DFT results

With DFT (PBEsol), we obtain for zinc-blende CdTe in F-43m (+4.5% shear strain between [001] and [110]) (remark: without LO-TO splitting) a top zone-centre optical mode of 142 cm-1. In experiments on unstrained CdTe (F-43m), the highest zone-centre phonon is 141 cm⁻¹ (Raman scattering).

Calculations on LaGaCO in R-3m with hybrid DFT (HSE06) (remark: without LO-TO splitting) yield a top zone-centre optical mode of 659 cm-1.

With DFT (PBEsol), we obtain for Rb3TeH in Pm-3m (remark: without LO-TO splitting) a top zone-centre optical mode of 649 cm-1.

With DFT (PBEsol), we obtain for Ra3SrTe4 in Cmmm (remark: without LO-TO splitting) a top zone-centre optical mode of 110 cm-1.